{"compound": "tetragonal AgCu2TiSe4", "space_group": "I-42m", "method": "DFT-PBEsol", "DOS within ~0.2 eV of EF [states/eV per atom]": 0.748}
{"compound": "SnC", "space_group": "P3m1", "method": "WC", "remark": "doubtful: it includes the strain energy of another functional's geometry", "E_form [eV atom⁻¹]": 1.19}
{"compound": "Ba2CdN2", "space_group": "I4/mmm", "system": "+1% uniaxial strain along [110]", "method": "DFT (r2SCAN)", "remark": "doubtful", "minimum distance from Ba to its nearest neighbors [Å]": 2.599, "distance from barium to the furthest atom in its first coordination sphere [Å]": 2.599}
{"compound": "cubic calcium pyrotantalate", "space_group": "Fd-3m", "system": "[110] axis strained by +1%, remaining dimensions unchanged", "method": "DD-RSH-CAM", "calculated min. direct gap [eV]": 4.540}
{"compound": "B2 NiMn", "space_group": "Pm-3m", "system": "under uniaxial strain of +2% in the [001] direction", "method": "DFT (r2SCAN)", "DOS within ~0.2 eV of EF [states/eV per atom]": 0.484, "mean magnitude of the group velocity on the Fermi surface [10⁵ m/s]": 4.443, "spin polarization near the Fermi level [%]": -33.28, "largest single-site spin moment (m_max) [μB]": 3.864, "strain energy [meV/atom]": 1.089, "uniaxial stress (tension positive) [GPa]": 0.893}
{"compound": "orthorhombic cadmium diphosphide", "system": "(100) in-plane biaxial strain of +2%", "method": "PET-MAD-S 1.6 (machine-learned potential)", "strain energy [meV/atom]": 5.145, "half-trace of the in-plane stress tensor (compression negative) [GPa]": 1.738}
{"compound": "monoclinic ordered Mg0.25Zn0.75O", "space_group": "Pm", "system": "under uniaxial strain of +0.75% in the [001] direction", "method": "rigid-ion Morse (force field)", "strain energy [meV/atom]": 0.197, "uniaxial stress (tension positive) [GPa]": 0.719}
{"compound": "orthorhombic TiRuSi", "space_group": "Pnma", "system": "under uniaxial strain of +1% in the [010] direction", "method": "r2SCAN+D3(BJ)", "cell volume per atom [Å³ per atom]": 14.3, "experimental value": "unstrained TiRuSi (Ima2): volume = 14.16 Å³/atom (diffraction)"}
{"compound": "orthorhombic TaMoIr2Co4", "space_group": "Amm2", "method": "SevenNet-0 (machine-learned potential)", "remark": "without LO-TO splitting", "highest phonon wavenumber at q = 0 (without LO–TO splitting) [cm-1]": 212}
{"compound": "monoclinic GeSbTe3", "space_group": "P21/m", "method": "r2SCAN+rVV10", "minimum distance from Ge to its nearest neighbors [Å]": 2.763, "distance from germanium to the furthest atom in its first coordination sphere [Å]": 3.130}
{"compound": "cubic ordered Sr3Al0.5In0.5O", "space_group": "Fm-3m", "system": "(001) in-plane biaxial strain of +0.75%", "method": "DFT (r2SCAN)", "density [g/cm³]": 4.134, "mean nearest-neighbor separation [Å]": 2.807, "minimum distance from O to its nearest neighbors [Å]": 2.569, "distance from oxygen to the furthest atom in its first coordination sphere [Å]": 2.614, "lattice strain perpendicular to the (001) planes [%]": -0.976}
{"compound": "orthorhombic NiFe3O6", "space_group": "Cmmm", "system": "under uniaxial strain of -3% in the [001] direction", "method": "hybrid DFT (HSE06)", "DOS within ~0.2 eV of EF [states/eV per atom]": 0.096, "spin polarization near the Fermi level [%]": -63.26, "largest single-site spin moment (m_max) [μB]": 4.093, "strain energy [meV/atom]": 9.141, "uniaxial stress (tension positive) [GPa]": -9.444}
{"compound": "trigonal Rb3Cl2Br", "space_group": "P-3m1", "method": "HSE06@PBE", "calculated E_gap [eV]": 5.70}
{"compound": "monoclinic Rh3Ni3Cu", "space_group": "Cm", "method": "DFT (r2SCAN)", "calculated E_gap [eV]": 0.00}
{"compound": "chalcopyrite silver aluminium selenide", "space_group": "I-42d", "system": "(001) in-plane biaxial strain of +0.5%", "method": "DFT (r2SCAN)", "cell volume per atom [Å³ per atom]": 24.6, "experimental value": "unstrained AgAlSe2 (I-42d): volume = 23.83 Å³/atom (diffraction)"}
{"compound": "monoclinic ZrVO4", "space_group": "P2/c", "system": "↑↓↑↓ spin stacking of (001) planes", "method": "DFT (r2SCAN)", "total magnetic moment per atom [μ_B/atom]": 0.00}
{"compound": "trigonal Sc2GeTe", "space_group": "P-3m1", "method": "DFT (LDA)", "remark": "doubtful: it includes the strain energy of another functional's geometry", "E − E(P63/mmc ordering) [meV/atom]": 145.1}
{"compound": "trigonal Ti3IrPt2Si3", "space_group": "P3m1", "method": "MACE-MPA-0 (machine-learned potential)", "cell volume per atom [Å³ per atom]": 17.3}
{"compound": "monoclinic Ag2CdSiSTe3", "space_group": "Cm", "method": "r2SCAN+D4", "orientationally averaged effective hole mass (harmonic average) [m_e]": 0.533}
{"compound": "Ga4AlAs3Sb2", "space_group": "Imm2", "method": "LAK", "electron effective mass [m_e]": 0.07}
{"compound": "rhombohedral lanthanum gallate", "space_group": "R-3c", "method": "DFT-PBEsol", "electron effective mass [m_e]": 0.50}
{"compound": "SrFeSn3", "space_group": "I4mm", "method": "DFT (r2SCAN)", "density [g/cm³]": 6.441, "mean nearest-neighbor separation [Å]": 2.741, "unit-cell parameter a [Å]": 4.844, "c-axis lattice parameter [Å]": 10.98, "average Fe-site bond length (5 nearest neighbors) [Å]": 2.576}
{"compound": "Mg3GeZn3O7", "space_group": "R3m", "system": "on the lattice of Mg3CdZn3O7", "method": "DFT (r2SCAN)", "electron effective mass [m_e]": 0.38}
{"compound": "monoclinic C38H22", "space_group": "P21/c", "system": "at 0.5 GPa", "method": "rVV10", "remark": "doubtful: two programs disagree under rVV10", "orientationally averaged effective hole mass (harmonic average) [m_e]": 2.755}
{"compound": "CdGa2", "space_group": "I4/mmm", "system": "on the lattice of InGa2", "method": "DFT-PBEsol", "calculated E_gap [eV]": 0.00}
{"compound": "triclinic C48H20Cl4", "space_group": "P-1", "method": "HSE06+D3(BJ)", "calculated E_gap [eV]": 2.65}
{"compound": "rhombohedral Mg3Pb4S7", "space_group": "R-3m", "method": "SOGGA", "DOS within ~0.4 eV of EF [states/eV per atom]": 0.043}
{"compound": "tetragonal Mn2CoAuSb2", "space_group": "P-4m2", "method": "DFT-PBEsol", "total magnetic moment per atom [μ_B/atom]": 1.33}
{"compound": "tetragonal V2MoIr9", "space_group": "P4/mmm", "method": "SevenNet-0 (machine-learned potential)", "cell volume per atom [Å³ per atom]": 14.4}
{"compound": "In5N2Sb3", "space_group": "Imm2", "system": "at 2 GPa", "method": "DFT-PBEsol", "DOS within ~0.2 eV of EF [states/eV per atom]": 0.269}
{"compound": "tetragonal Ba2TiPbO6", "space_group": "P4/mmm", "method": "DFT (r2SCAN)", "cell volume per atom [Å³ per atom]": 14.2}
{"compound": "orthorhombic Cu3InSn3Bi", "space_group": "Pmm2", "system": "at 4.5 GPa", "method": "DFT-PBEsol", "calculated E_gap [eV]": 0.00}